First-principles data

Within PBEsol, Ti$_3$Ni$_2$Au$_3$ [No. 189] (remark: without LO-TO splitting) is found to have a highest zone-center phonon of 250 cm-1.

ordered Si$_{0.5}$Ge$_{0.5}$ [No. 4] (under uniaxial strain of -1% in the [100] direction) was studied in DD-r2SCANH, where its calculated band gap equals 1.29 eV. In the lab, Si0.5Ge0.5 (alloy, amorphous) shows an optical gap of 1.43 eV (film, hydrogenated a-Si,Ge:H, about 50 at.% Ge, magnetron sputtered, Tauc plot).

Hg$_3$Zn$_3$Se$_2$S$_2$Te$_2$ [No. 8] was studied in PBEsol, where its bulk modulus equals 55 GPa.

Ti$_3$C$_2$ [No. 12] was studied in r2SCAN, where its density of states within about 0.2 eV of the Fermi level equals 0.406 states/eV per atom.

ordered Ta$_{0.5}$Nb$_{0.5}$W [No. 12] was studied in r2SCAN, where its resistivity at 300 K equals 7.5 μΩ cm.

Within HSE06, KAuSe [No. 63] is found to have a calculated smallest direct gap of 2.996 eV.

Cs$_2$PbZn$_2$Se$_3$S [No. 8] was studied in DD-r2SCANH, where its calculated band gap equals 2.63 eV.

Sc2InSb [R-3m] was studied in r2SCAN+rVV10, where its calculated band gap equals 0.00 eV.

Within MACE-MPA-0 (machine-learned potential), ordered CdSe$_{0.75}$S$_{0.25}$ [No. 38] is found to have a volume of 30.6 Å³/atom.

antifluorite Li$_2$O (+2.4% uniaxial deformation along [110], cell otherwise fixed) was studied in HSE06+BSE, where its binding energy of the lowest direct exciton equals 0.954 eV, its energy of the lowest bright exciton equals 5.949 eV and its refractive index at 589 nm with excitons equals 1.839. Experiment gives unstrained Li2O (Fm-3m) a refractive index of 1.644 (at 589 nm, handbook value).

Within r2SCAN, Li$_2$SiO$_3$ [No. 9] is found to have a density of 2.550 g/cm³, a mean distance to the nearest neighbour of 1.713 Å, a lattice constant a of 5.194 Å, a lattice constant b of 9.374 Å, a lattice constant c of 4.983 Å and a β of the conventional cell of 105.0 °. As measured, Li2SiO3 (Cmc21) has a density of 2.52 g/cm³.

Within PBEsol, KCu$_2$SbSe$_4$ [No. 121] (remark: without LO-TO splitting) is found to have a highest zone-center phonon of 228 cm-1.